Simulation summary

CrRh3 [Pm-3m] by PBEsol → volume 13.1 Å³/atom
NiSb (nickel antimonide) [P63/mmc], started as wurtzite by LDA → volume 19.7 Å³/atom
Ti2W3CN4 [P3m1], -1.5% biaxial strain in the (0001) plane by revPBE → density of states within about 0.2 eV of the Fermi level 0.383 states/eV per atom
MnFeNi [P3m1], -1.5% uniaxial strain along [0001] by MEAM (force field) → volume 11.7 Å³/atom
CuPt-type Ga2AsSb, +3% uniaxial strain along [0001] by LAK (remark: doubtful) → density of states within about 0.2 eV of the Fermi level 0.007 states/eV per atom
B1 vanadium carbide by optB86b-vdW → volume 8.9 Å³/atom; vs expt.: volume = 9.14 Å³/atom (diffraction)
Ga3PAs2 [Pmm2] by WC → formation energy -0.34 eV/atom
Mg3SSe2 [Imm2] by SevenNet-l3i5 (machine-learned potential) → shear modulus (Hill average) 17.25 GPa, Young's modulus (Hill average) 46.11 GPa, Poisson's ratio (Hill average) 0.337, longitudinal speed of sound in a polycrystal 4.965 km/s, transverse speed of sound in a polycrystal 2.464 km/s, elastic Debye temperature 279.3 K
KAgO [I4/mmm] by LDA → theoretical smallest direct gap 1.652 eV
SnIn [C2/m] by PBEsol → density of states within about 0.2 eV of the Fermi level 0.472 states/eV per atom, mean Fermi velocity 13.10 10⁵ m/s
NbZrN2 [P4/mmm] by PET-OMAD-S (machine-learned potential) (remark: without LO-TO splitting) → highest zone-center phonon frequency 509 cm-1
Co2Ni [Cm], +3% uniaxial strain along [001], other dimensions held by PBEsol → density of states within about 0.2 eV of the Fermi level 0.976 states/eV per atom, spin polarisation near the Fermi level -69.36 %, largest spin moment on one atom 1.653 μB, energy relative to the unstrained cell 9.996 meV/atom, uniaxial stress, positive in tension 10.19 GPa
Sn5Ge3O8 [Cm] by r2SCAN+rVV10 (remark: doubtful: it includes the strain energy of another functional's geometry) → formation energy -1.23 eV/atom
HfTi3Si4 [Pmmm] by PBE → volume 15.4 Å³/atom
SrLuNi4O7 [Cmc21] by PBE+U → net magnetic moment 0.08 μB/atom
L12 Pd3Fe by r2SCAN → density of states within about 0.2 eV of the Fermi level 0.618 states/eV per atom, mean Fermi velocity 3.874 10⁵ m/s, spin polarisation near the Fermi level -48.46 %, largest spin moment on one atom 3.505 μB; vs expt.: ordered moment = 2.86 μB (Cu3Au type, for Fe)
bcc aluminum by r2SCAN+D3(BJ) → volume 15.8 Å³/atom; vs expt.: Al (Fm-3m): volume = 16.60 Å³/atom (diffraction)
Ba2TaSnO6 [P4/mmm] by PBE (remark: doubtful) → density of states within about 0.2 eV of the Fermi level 0.099 states/eV per atom
In2Au2SbAs2P [Pmm2] by PBE → formation energy 0.03 eV/atom
AlInGa2O6 [P-3m1] by SevenNet-l3i5 (machine-learned potential) → elastic constant C44 94.01 GPa, Poisson's ratio (Hill average) 0.339, longitudinal speed of sound in a polycrystal 6.937 km/s, transverse speed of sound in a polycrystal 3.424 km/s, elastic Debye temperature 514.7 K
theta-alumina, +4.5% uniaxial strain along [010] by PBEsol → mean electron effective mass 0.35 m_e
HgZnSSe [R3m] by PET-OMAD-S (machine-learned potential) → shear modulus (Hill average) 20.23 GPa, Young's modulus (Hill average) 54.51 GPa, elastic constant C11 87.61 GPa, elastic constant C12 42.37 GPa, elastic constant C13 41.66 GPa, elastic constant C33 110.2 GPa
TaBGe2 [R3m] by PBEsol → density 9.323 g/cm³, mean distance to the nearest neighbour 2.370 Å, lattice constant a 3.184 Å, lattice constant c 20.51 Å, mean distance from the Ta site to its 3 nearest neighbours 2.274 Å
zinc blende SnGe by r2SCAN → volume 28.8 Å³/atom